Simulation summary

Formula & Space group & System & Functional & Result & observed \\
\hline
AlB$_3$N$_4$ & P$\bar{4}$3m, No. 215 & uniaxial strain ε = +1.5% along [111] & PBE & volume 7.2 Å³/atom & - \\
SnSiO4 & Cmmm & - & GW (G₀W₀@PBE) & theoretical smallest direct gap 3.764 eV & - \\
beta-Si$_3$N$_4$ & - & initial symmetry P63/m & GFN1-xTB (tight binding) & elastic constant C33 377.7 GPa; elastic constant C44 71.60 GPa & C33 = 574 GPa (single crystal, Brillouin scattering), C44 = 106 GPa (β, pressureless sintered polycrystal, single-crystal constants derived from X-ray elastic constants via Kröner model, X-ray diffraction) \\
GeSnS4 & I-4 & - & PBEsol & bulk modulus 17 GPa & - \\
niobium aluminum antimonide (Nb$_6$AlSb) & Pm$\bar{3}$, No. 200 & - & PBEsol & density of states within about 0.2 eV of the Fermi level 1.329 states/eV per atom & - \\
WMo$_2$ intermetallic & P$\bar{3}$m1, No. 164 & - & PBE & density 13.10 g/cm³; mean distance to the nearest neighbour 2.740 Å; lattice constant a 4.477 Å; lattice constant c 2.744 Å; mean distance from the W site to its 8 nearest neighbours 2.744 Å & - \\
bcc Ag & - & - & optB88-vdW & volume 18.0 Å³/atom & Ag (Fm-3m): volume = 17.05 Å³/atom (293 K, diffraction) \\
Mg$_2$CdPb intermetallic & Pmm2, No. 25 & - & RPBE & formation energy -0.05 eV/atom & - \\